First-principles data

DFT-PBEsol gives Al$_4$CdSb$_4$Se (R3m) (+1.2% uniaxial strain along [11-20]) an average volume per atom of 29.2 Å³/atom.
HSE06+D3 predicts that NbS3-I (P-1) (-0.8% biaxial strain in the (001) plane) has an average volume per atom of 18.8 Å³/atom.
DFT-PBEsol predicts that cobalt monoselenide (I4/m) has an average volume per atom of 15.4 Å³/atom. Experimentally, CoSe (P63/mmc) has a volume of 15.12 Å³/atom (diffraction).
PET-OMAD-S (machine-learned potential) gives SnSi$_4$ (Imm2) an average volume per atom of 22.5 Å³/atom.
DFT-r2SCAN predicts that Fe$_2$YGe$_2$ (I4/mmm) (remark: doubtful: it relaxed to a cell whose proportions differ from the given one's by over 8%) has an average volume per atom of 16.7 Å³/atom.
Tersoff (force field) predicts that GeSi13 (Cm) (-0.8% uniaxial strain along [010]) has an average volume per atom of 20.1 Å³/atom.
PET-OMat-S (machine-learned potential) gives TlMoOF$_2$ (Imma) (C2/m order) (remark: doubtful: it relaxed to a cell whose proportions differ from the given one's by over 8%) an average volume per atom of 16.0 Å³/atom.
CHGNet 0.3.0 (machine-learned potential) predicts that cesium hexafluororhenate(IV) (P$\bar{3}$m1) (+1.5% biaxial strain in the (0001) plane) has an average volume per atom of 20.7 Å³/atom.
DFT-PBEsol predicts that InSc$_2$S (R$\bar{3}$m) (-3% uniaxial strain along [1-100]) has an average volume per atom of 19.9 Å³/atom.
DFT-PBEsol predicts that Al$_6$O (R$\bar{3}$m) has an average volume per atom of 21.4 Å³/atom.
MACE-MPA-0 (machine-learned potential) gives lanthanum orthotantalate (I4$_1$/a) (at 20 GPa) an average volume per atom of 12.5 Å³/atom. In experiments on LaTaO4 (Cmc21) at ambient pressure, the volume is 13.61 Å³/atom (diffraction).
DFT-PBEsol predicts that Ni$_2$Ag$_2$W (C2/m) (-2% biaxial strain in the (001) plane) has an average volume per atom of 13.8 Å³/atom.
SG4 predicts that Zn$_3$BeSe$_2$Te$_2$ (Pmm2) has an average volume per atom of 23.5 Å³/atom.
PET-OMat-S (machine-learned potential) gives dicobalt carbide (P$\bar{3}$1m) an average volume per atom of 9.1 Å³/atom. Measurements on Co2C (Pnnm) find a volume of 9.38 Å³/atom (diffraction).
SevenNet-l3i5 (machine-learned potential) gives Zn$_3$Hg$_2$Te$_5$ (I$\bar{4}$m2) an average volume per atom of 32.3 Å³/atom.
HSE06+D3 predicts that thiourea (thiocarbamide) phase VI (at 1.5 GPa) has an average volume per atom of 9.7 Å³/atom.